Computed values

HSE run on CaCo₂As₂ (No. 139), on the lattice of YCo2As2 finished: density of states within about 0.2 eV of the Fermi level = 0.284 states/eV per atom, spin polarisation near the Fermi level = 7.11 %, largest spin moment on one atom = 1.011 μB [expt.: unstrained CaCo2As2 (I4/mmm): ordered moment 0.37 μB (for Co, 10 K, saturation magnetisation)]
r2SCAN+rVV10 run on PdNi₃Au₃In₃ (No. 156), -0.8% biaxial strain in the (0001) plane finished: density of states within about 0.2 eV of the Fermi level = 0.489 states/eV per atom
r2SCAN+rVV10 run on V₃Ga (No. 194), on the lattice of V3Sn finished: density of states within about 0.2 eV of the Fermi level = 0.899 states/eV per atom, spin polarisation near the Fermi level = -12.68 %, largest spin moment on one atom = 0.660 μB
SG4 run on Zr₂InN (No. 160) finished: density of states within about 0.2 eV of the Fermi level = 0.444 states/eV per atom, mean Fermi velocity = 3.848 10⁵ m/s